PBEsol gives CaMg2P2 (P-3m1) a K0 of 60 GPa.
r2SCAN+D3(BJ) predicts that tetragonal BaMnSi (barium manganese silicide) (P4/nmm, tetragonal) (remark: without LO-TO splitting) has a highest phonon wavenumber at q = 0 (without LO–TO splitting) of 306 cm⁻¹.
HSE06 gives orthorhombic TiWPtAl₅ intermetallic (Pmm2, orthorhombic) a near-Fermi-level density of states (DOS, window half-width ≈ 0.2 eV) of 0.413 states/eV per atom.
PBEsol+D3 predicts that trigonal MgZn₂N₂ (magnesium zinc nitride) (P-3m1, trigonal) ((0001) plane strained biaxially by -1%) has an energy difference ΔE with respect to the unstrained lattice of 2.139 meV per atom and an average in-plane stress (tensile positive) of -3.076 GPa.
vdW-DF-cx predicts that tetragonal RuPt intermetallic (P4/mmm, tetragonal) has a calculated band gap Eg of 0.0 eV.
HSE06 predicts that PdAg (C2/m) has a calculated band gap Eg of 0.0 eV.
PBEsol gives Cs2SiCl4Br2 (I4/mmm) a lowest ω_opt(Γ) (< 0 if imaginary) of 41.97 cm⁻¹, an average high-frequency dielectric constant of 3.034, a long-wavelength index of refraction (isotropic average) of 1.742 and a Δn (ne − no) of 0.028.
Experimentally, Cs2AgBiCl6 (Fm-3m) has a volume of 31.43 Å³/atom (293 K, diffraction). PBEsol gives cesium silver bismuth chloride double perovskite (Fm-3m, cubic) a mean atomic volume of 30 Å³/atom.